Calculated properties

Crystal	Symmetry	Functional	Volume [Å³/atom]	lab value
Ta3MoS6	P6322, No. 182	r2SCAN+D4	18	-
Ir4Ge5	P-4c2, No. 116	GGA-PBEsol	16	-
Ca2CuH5	Ama2, No. 40	r2SCAN+rVV10	11	-
ZnHfN2	P63mc	r²SCAN	12	-
AgAuSc2O4	P-6m2, No. 187	HSE	14	-
GeSi2O6	C2/c	r²SCAN	13	-
TiB2O5	Pbcn, No. 60	r²SCAN	10	-
Ga4TiIr5O20	Cmmm, No. 65	r²SCAN	10	-
Ni8In7SnO24	R3, No. 146	r²SCAN	11	-
LuBiO2	R-3m, No. 166	GGA-PBEsol	17	-
LiVO2(OH)2	P1	r2SCAN+rVV10	11	-
NiAs-type beryllium selenide	-	HSE	15	-
Nd3AsSe3	P213, No. 198	r2SCAN+rVV10	25	-
cesium lead fluoride	R-3, No. 148	HSE	25	CsPbF3 (Pm-3m): volume = 21.77 Å³/atom (diffraction)
CuNbO3	C2/m, No. 12	r2SCAN+rVV10	13	volume = 13.54 Å³/atom (diffraction)
HfV15O40	I4, No. 79	r2SCAN+U	13	-
Cs3Y15Sn4Se14	P-1	r²SCAN	28	-
ZrTc4Ge2	P42/mnm, No. 136	r²SCAN	16	-
Sr4CoNi3B4N4	P-42m, No. 111	r²SCAN	13	-
Y11AgNb3ReO28	P1, No. 1	HSE	13	-
Ba12In3O4	Im-3, No. 204	r2SCAN+rVV10	35	-
CsInBi	P4/nmm, No. 129	r2SCAN+rVV10	42	-
SrLa3Sb4	Cmmm, No. 65	r2SCAN+rVV10	35	-
La2FeIr2	C2/c, No. 15	r²SCAN	22	-
TlAcS2	R-3m, No. 166	r2SCAN+rVV10	31	-
ScIn2O2	R-3m, No. 166	r²SCAN	17	-
Ba2Bi3TaO12	P-31m	r2SCAN+rVV10	17	-
Mg3Ni2	P-3m1, No. 164	r²SCAN	17	-
ordered Zr0.5Ti0.5O2	I41/a, No. 88	r2SCAN+U	11	-
Lu2HgSe2S2	R-3m, No. 166	r2SCAN+rVV10	27	-
BaPbHf2O6	R3, No. 146	r²SCAN	14	-
MgSiO3 post-perovskite	Cmcm	r²SCAN	8	MgSiO3 (Pbca): volume = 10.40 Å³/atom (diffraction)